Simulation summary

compound; symmetry; system; method; remark; result; experimental value
SrLa2Cu6; P6/mmm, #191; -; HSEsol; -; computed band gap 0.00 eV; -
PtAgBi6; R-3, #148; Au substituting for Ag (Au_Ag), 1 in 4; r2SCAN meta-GGA; -; "unit-cell parameter a 6.963 angstrom; c-axis lattice parameter 16.61 angstrom; doped-site bond distance d_avg, averaged over the 6 nearest neighbours 2.908 angstrom; volumetric strain based on volume per atom -0.239 %"; -
Cu3AsS4; I-42m; Bi substituting for As, 1 in 4; HSE06 hybrid DFT; doubtful: it includes the strain energy of another functional's geometry; energy of substitution 1.00 eV; -
ordered Mg0.4Cd0.6Te; Cm, #8; -; evGW0@PBEsol; -; "computed largest energy gap near the Fermi level 2.090 eV; computed highest occupied to lowest unoccupied eigenvalue gap 2.090 eV"; Mg0.4Cd0.6Te (alloy, F-43m): band gap 2.35 eV (film, 5 K)
MgCd2S2Se; Imm2; (100) surface, 8.3 Å film; DFT-LDA; -; CBM depth below vacuum 4.45 eV; -
Ca4MgAg5; P4/mmm, #123; Cd substituting for Mg (Cd_Mg), 1 in 4; r2SCAN meta-GGA; -; "unit-cell parameter a 3.624 angstrom; c-axis lattice parameter 18.02 angstrom; doped-site bond distance d_avg, averaged over the 8 nearest neighbours 2.968 angstrom; volumetric strain based on volume per atom 0.084 %"; -
NaBaScSi2O7; P21/m; N substituting for O (site 1 of 5), 1 in 14; SCAN+rVV10; -; "computed largest energy gap near the Fermi level 3.178 eV; computed highest occupied to lowest unoccupied eigenvalue gap 1.849 eV"; -
(1 1 0)-oriented TiSnS3Se surface; Imm2, #44; 10.1 Å film; HSE06 hybrid DFT; -; computed Eg (direct) 1.359 eV; -
Y5Au2Sb; I4/mcm, #140; Ag substituting for Au (Ag_Au), 1 in 8; BEEF-vdW; -; DOS near EF (about ±0.4 eV) 0.974 states/eV per atom; -
GaAl4N5; I4/m; Pb substituting for Ga, 1 in 4; r2SCAN meta-GGA; -; "unit-cell parameter a 6.549 angstrom; c-axis lattice parameter 4.129 angstrom; doped-site bond distance d_avg, averaged over the 6 nearest neighbours 2.253 angstrom; volumetric strain based on volume per atom 4.517 %"; -
Ag3PSe4; Pmn21, #31; Sn substituting for Ag (Sn_Ag) (site 1 of 2), 8.33% Sn; r2SCAN meta-GGA; -; "doped-site bond distance d_avg, averaged over the 6 nearest neighbours 3.003 angstrom; volumetric strain based on volume per atom 2.325 %"; -
(1 0 1)-oriented BaPbCl4 surface; P4/mmm, #123; 4.1 Å film; HSE06 hybrid DFT; -; computed band gap 4.20 eV; -